| compound | symmetry | measured | functional | theoretical band gap [eV] |
|---|---|---|---|---|
| chalcopyrite lithium gallium ditelluride | I$\bar{4}$2d | band gap = 2.41 eV | r2SCAN | 2.07 |
| Cu2MgSnTe4 | I-42m | - | r2SCAN+rVV10 | 0.37 |
| Al2 C3 N6 | R$\bar{3}$c | - | an optimally tuned hybrid | 5.34 |
| hexavanadium tridecaoxide | Cm | V6O13 (phase not stated): band gap = 0.12 eV (100 K, insulating phase, approximate, angle-integrated photoemission gap, soft X-ray photoemission) | r2SCAN+U | 0.00 |